crystal & space group & system & method & remark & result & experiment \\
\hline
zinc-blende gallium(III) phosphide & #216 & (110)-plane biaxial strain: -1% & GFN1-xTB (tight binding) & without LO-TO splitting & highest zone-center phonon 312 cm⁻¹ & unstrained GaP (zinc blende, F-43m): highest zone-centre phonon = 367.3 cm⁻¹ (300 K, Raman scattering) \\
BaHf2O6Sr & #44 & - & HSE06@PBE & - & computed smallest direct gap 5.658 eV & - \\
C2N2NbTaW2 & #25 & (001)-plane biaxial strain: +3% & r2SCAN & - & longest distance from Ta to its first shell of neighbours 2.269 Å; strain normal to the (001) plane -1.438 % & - \\
Sn4S2SeTe & Pmmm & on the lattice of Pb4S2SeTe & r2SCAN & - & mean distance to the nearest neighbour 3.055 Å; mean distance from the Sn site to its 6 nearest neighbours 3.093 Å & - \\
HfNiPZr & #6 & - & MACE-MPA-0 (machine-learned potential) & - & volume 16.4 Å³ per atom & - \\
coesite (SiO2) & C2/c & -4.5% biaxial strain in the (001) plane, other dimensions held & Vashishta (force field) & without LO-TO splitting & highest zone-center phonon 672 cm⁻¹ & unstrained SiO2 (rutile (stishovite), P42/mnm): highest zone-centre phonon = 967 cm⁻¹ (Raman scattering) \\
Hg4Se3Te & #156 & - & Stillinger-Weber (force field) & - & lowest optical phonon at the zone centre (negative if imaginary) 28.81 cm⁻¹ & - \\
ZrMoS4 & - & sheet, +3.6% biaxial strain in its plane & optB88-vdW & - & electron affinity 6.29 eV & - \\
GeSe6Sn2 & #162 & at p = 3 GPa & SevenNet-0+D3(BJ) (machine-learned potential) & - & volume 22.8 Å³ per atom & - \\
potassium acid sulfate (KHSO4) & #14 & - & MACE-MPA-0 (machine-learned potential) & - & formation energy -1.73 eV per atom & KHSO4 (Pbca): formation enthalpy = -1160.6 kJ/mol (298.15 K) \\
BaAgBi & P63/mmc & at 1 GPa & PBEsol & - & volume 31.2 Å³ per atom & BaAgBi (P63/mmc) at ambient pressure: volume = 32.39 Å³/atom (diffraction) \\
ReS3TeW & #156 & - & PBE & - & density of states within about 0.2 eV of the Fermi level 0.419 states/eV per atom; spin polarisation near the Fermi level 6.97 %; largest spin moment on one atom 0.298 μB & - \\
6H-zinc(II) selenide & - & under uniaxial strain of +1.5% in the [1-100] direction & r2SCAN & - & electron effective mass 0.13 electron masses & unstrained ZnSe (F-43m): electron mass = 0.14 m_e (298 K) \\
TaNb3As2Bi2 & Pmm2 & - & r2SCAN & - & density 10.50 g/cm³; mean distance to the nearest neighbour 2.708 Å; lattice constant a 3.605 Å; lattice constant b 3.617 Å; lattice constant c 12.46 Å; mean distance from the Bi site to its 6 nearest neighbours 2.842 Å & - \\
Al4As3Sb & #215 & - & GFN1-xTB (tight binding) & - & volume 22.6 Å³ per atom & - \\
HfS8V2W & #10 & - & MACE-MPA-0 (machine-learned potential) & - & volume 18.0 Å³ per atom & - \\
Al2BaNb2O12Pb3 & #107 & - & HSE06 & - & computed band gap 2.10 eV & - \\
Ba2O6ScTa & #25 & under uniaxial strain of -1.5% in the [100] direction & r2SCAN & - & longest distance from Ba to its first shell of neighbours 3.111 Å; mean transverse strain 0.425 % & - \\
CNNb2 & #47 & - & PBE & - & volume 11.1 Å³ per atom & - \\
PtS4Zr & #10 & under uniaxial strain of +2.4% in the [010] direction & PBE+D3(BJ) & - & volume 19.8 Å³ per atom & - \\
BiO10P4Ta & #7 & - & r2SCAN & - & volume 14.8 Å³ per atom & - \\
portlandite (CaH2O2) & - & (0001)-plane biaxial strain: +1.5% & LDA & - & mean electronic relative permittivity 2.788; long-wavelength refractive index (mean over directions) 1.670; birefringence (extraordinary less ordinary index) -0.082 & unstrained CaH2O2 (P-3m1): refractive index = 1.574 (at 589 nm); unstrained CaH2O2 (portlandite, P-3m1): size of the birefringence = 0.029 (optically negative) \\
SbGaN2 & P3m1 & - & PBE+D3(BJ) & - & lattice constant a 3.246 Å; lattice constant c 6.855 Å; density 5.826 g/cm³; mean distance to the nearest neighbour 2.031 Å & - \\
AlGaN2 & #156 & - & HSE06@PBE & - & computed smallest direct gap 4.207 eV & - \\
Ga3NPSb & #44 & - & PET-OMat-S (machine-learned potential) & - & lowest optical phonon at the zone centre (negative if imaginary) 66.20 cm⁻¹ & - \\
SiGe & R-3m & -1% biaxial strain in the (0001) plane & PBE & - & strain normal to the (0001) plane 0.383 % & - \\
molybdenum(IV) sulfide (MoS2) & - & atomically thin sheet, fixed MoSe2 cell & PBEsol & - & ionization energy 5.73 eV & - \\
Al4PAs3 & Amm2 & -2.4% biaxial strain in the (001) plane & PBEsol & - & volume 21.8 Å³ per atom & - \\
Ba2Cu3LuO6 & #123 & under uniaxial strain of +0.8% in the [001] direction & PET-OMat-S (machine-learned potential) & - & volume 15.1 Å³ per atom & unstrained Ba2Cu3LuO6 (P4/mmm): volume = 14.55 Å³/atom (diffraction) \\
BiO6Ru2Ti & #146 & (11-20)-plane biaxial strain: +2% & vdW-DF-cx & - & density of states within about 0.2 eV of the Fermi level 0.524 states/eV per atom; spin polarisation near the Fermi level -46.70 %; largest spin moment on one atom 0.424 μB & - \\
KLaZr2O6 & Pmm2 & - & LDA & doubtful & hole mass (harmonic mean over directions) 1.999 m_e & - \\
AlCNbTi & #187 & (0001)-plane biaxial strain: +1.6% & rev-vdW-DF2 & - & density of states within about 0.2 eV of the Fermi level 0.365 states/eV per atom; energy relative to the unstrained cell 7.594 meV/atom; mean in-plane stress, positive in tension 5.018 GPa & - \\